Q: What does r2SCAN give for allabogdanite (Fe2P) (Pnma)?
A: The E$_f$ is -0.3 eV atom⁻¹.
As measured, Fe2P (P-62m) has a formation enthalpy of -0.564 eV/atom (298 K).

Q: What does vdW-DF3-opt2 give for TlSeS$_2$ (P1)?
A: The E$_f$ is -0.1 eV atom⁻¹.

Task: estimate the r²SCAN+rVV10 result for Sc2Te3 (R-3m).
Answer: E$_f$ -1.4 eV atom⁻¹

Task: estimate the vdW-DF-cx result for Gd$_2$C (R$\bar{3}$m).
Answer: E$_f$ -0.3 eV atom⁻¹

Task: estimate the r²SCAN+rVV10 result for HfTeSe (P3m1).
Answer: E$_f$ -1.3 eV atom⁻¹

Task: estimate the r2SCAN result for CdZn$_3$O$_4$ (P3m1).
Answer: E$_f$ -1.5 eV atom⁻¹

Task: estimate the HSE06 result for rhombohedral Al$_4$C$_3$ (R$\bar{3}$m).
Answer: E$_f$ -0.2 eV atom⁻¹
As measured, it has a formation enthalpy of -50 kcal/mol.

Q: What does HSE06 give for HfSiO4 (I41/amd)?
A: The E$_f$ is -3.3 eV atom⁻¹.
Experiment gives it a formation enthalpy of -2050 kJ/mol (powder, 298 K, drop solution calorimetry).

Task: estimate the r2SCAN result for cubic Laves phase LaMg$_2$.
Answer: E$_f$ -0.1 eV atom⁻¹

Task: estimate the r2SCAN result for Ti4SnSi7 (P-1).
Answer: E$_f$ -0.4 eV atom⁻¹

Task: estimate the r2SCAN result for Sr$_3$GeO$_5$ (I4/mcm).
Answer: E$_f$ -2.8 eV atom⁻¹

Q: What does r²SCAN+rVV10 give for NaAlSe$_2$ (I4/mcm)?
A: The E$_f$ is -1.2 eV atom⁻¹.

Task: estimate the r2SCAN result for rhombohedral BaCeO$_3$.
Answer: E$_f$ -3.4 eV atom⁻¹
In experiments on BaCeO3 (Pnma), the formation enthalpy is -1686.5 kJ/mol (298.15 K, calorimetry).

Task: estimate the r2SCAN result for Cs$_7$MgPd$_4$I$_{24}$ (Cm).
Answer: E$_f$ -0.9 eV atom⁻¹

Task: estimate the r2SCAN result for MgNi$_2$Pt$_9$ (P4/mmm).
Answer: E$_f$ -0.3 eV atom⁻¹

Q: What does r2SCAN give for Li$_5$Hg$_6$Ga (Cmmm)?
A: The E$_f$ is -0.3 eV atom⁻¹.